First-principles data

Sr5Co2TaO10 (P1) | DFT (r2SCAN) | maximum spin magnetic moment on a single atom: 2.480 Bohr magnetons
InGa5P2Sb4 (P3m1), P = 4 GPa | DFT (r2SCAN) | calculated band gap Eg: 0.0 eV
TiMnAs (P-62m), spins up-up-down | DFT (PBEsol) | lattice parameter a: 6.332 Å | unit-cell parameter c: 3.489 Å | density ρ: 7.310 g cm⁻³ | mean nearest-neighbour (NN) spacing: 2.444 Å
GaS (R-3m), +2.4% uniaxial strain along [11-20] | TASK | calculated smallest direct gap: 2.749 eV [experimental value: GaS (3-layer polytype, R-3m): band gap = 2.55 eV (film, room-temperature photoluminescence)]
RuNb3C2N2 (P3m1) | DFT (r2SCAN) | density ρ: 8.193 g cm⁻³ | mean nearest-neighbour (NN) spacing: 2.165 Å | lattice parameter a: 2.979 Å | unit-cell parameter c: 11.39 Å | average distance from the Ru site to its 6 nearest neighbors: 2.217 Å
Sc5SeS4 (Immm), [100] axis strained by -1.5%, remaining dimensions unchanged | hybrid DFT (HSE06) | calculated band gap Eg: 0.0 eV
Ti12CO3N2 (Cmm2), P = 2.5 GPa | DFT (PBEsol) | V/N: 12 Å³ per atom
LaGd3Cd12 (P-6m2) | DFT (PBEsol) | E_form: -0.3 eV atom⁻¹
C4Cl4S3 (P-1), P = 1 GPa | HSE06+D3 | V/N: 20 Å³ per atom [experimental value: C4Cl4S3 (P-1) at ambient pressure: volume = 21.18 Å³/atom (180 K, diffraction)]
PtAl4Pb (P4/mmm) | r²SCAN+SOC | V/N: 20 Å³ per atom
SmMn2Sn2 (I4/mmm) | HISS | electronic density of states near the Fermi level (within about 0.2 eV): 0.181 states/eV per atom | near-EF spin polarization: 30.25 % | maximum spin magnetic moment on a single atom: 5.938 Bohr magnetons
C10H4Br4N2 (Cc), P = 4 GPa | r²SCAN+D3(BJ) | V/N: 13 Å³ per atom [experimental value: C10H4Br4N2 (Cc) at ambient pressure: volume = 15.21 Å³/atom (110 K, diffraction)]
Nb2InSn3 (Fdd2) | DFT (r2SCAN) | electronic density of states near the Fermi level (within about 0.4 eV): 0.464 states/eV per atom
RhCo2Ni2Al5 (P4/mmm) | DFT (r2SCAN) | V/N: 12 Å³ per atom
C12O12Ru4S4 (I-43m) | r²SCAN+rVV10 (remark: doubtful) | minimum first-shell distance around C: 1.141 Å | longest C bond length in the first coordination shell: 1.141 Å
Ti4N2O5 (I4cm), constrained to the Zr4N2O5 lattice | MACE-MPA-0 (machine-learned potential) | lowest ω_opt(Γ) (< 0 if imaginary): -100.2 cm-1